Calculated properties

Task: estimate the DFT (PBE) result for a Si dopant on a P site (SiP) (site 5 of 5) in LiP5 [#33] (1 out of 20).
Answer: lattice parameter a 10.57 Å, lattice parameter b 6.717 Å, lattice parameter c 6.617 Å, average distance from the dopant site to its 2 nearest neighbors 2.322 Å and relative change in volume per atom 0.562 %

Q: What does DFT (PBEsol) give for a (001) surface slab of YS (thickness ≈ 11 Å)?
A: The lattice parameter a is 3.855 Å, the avg. NN distance r_NN is 2.689 Å and the thickness d from the bottommost to the topmost atom is 8.557 Å.

Experiment gives Cs2LiInCl6 (R-3m) a = 7.318, c = 36.24 Å (diffraction).
Q: What does DFT (r2SCAN) give for Cs2LiInCl6 [#166]?
A: The lattice parameter a is 7.336 Å, the lattice parameter c is 36.29 Å, the crystal density is 3.536 g/cm3, the avg. NN distance r_NN is 2.762 Å and the average distance from Cs to its 12 nearest neighbors is 3.696 Å.

Q: What does DFT (PBE) give for a F dopant on an O site (FO) (site 1 of 2) in Mg2CdO3 [#71] (6.67% F substitution)?
A: The lattice parameter a is 3.124 Å, the lattice parameter b is 4.543 Å, the lattice parameter c is 9.585 Å, the average distance from the dopant site to its 6 nearest neighbors is 2.369 Å and the relative change in volume per atom is 2.166 %.

Task: estimate the DFT (PBEsol) result for a Cu dopant on a Ni site (CuNi) (next to 4 Fe, 2 Ni, 3 Pd and 3 Pt) in Fe3Pt2Pd3Ni4 [#10] (25% Cu substitution).
Answer: lattice parameter a 5.263 Å, lattice parameter b 3.688 Å, lattice parameter c 8.259 Å, average distance from the dopant site to its 12 nearest neighbors 2.625 Å and relative change in volume per atom 0.606 %

Experimentally, CaMnSn (P4/nmm) has a = 4.484, c = 7.499 Å (diffraction).
Q: What does DFT (PBEsol) give for CaMnSn [P4/nmm] (remark: not the ground state)?
A: The lattice parameter a is 4.444 Å, the lattice parameter c is 7.215 Å, the crystal density is 4.982 g/cm3, the avg. NN distance r_NN is 2.883 Å and the shortest interatomic contact is 2.712 Å.

Q: What does DFT (r2SCAN) give for a Ga dopant on a Be site (GaBe) in beta-BeO (1 out of 16)?
A: The lattice parameter a is 4.698 Å, the lattice parameter c is 2.740 Å, the average distance from the dopant site to its 4 nearest neighbors is 1.970 Å and the relative change in volume per atom is 5.851 %.

Q: What does DFT (PBEsol) give for CdZrO3 [#161]?
A: The lattice parameter a is 5.552 Å, the lattice parameter c is 14.50 Å, the crystal density is 6.476 g/cm3, the avg. NN distance r_NN is 2.090 Å and the average distance from Zr to its 6 nearest neighbors is 2.108 Å.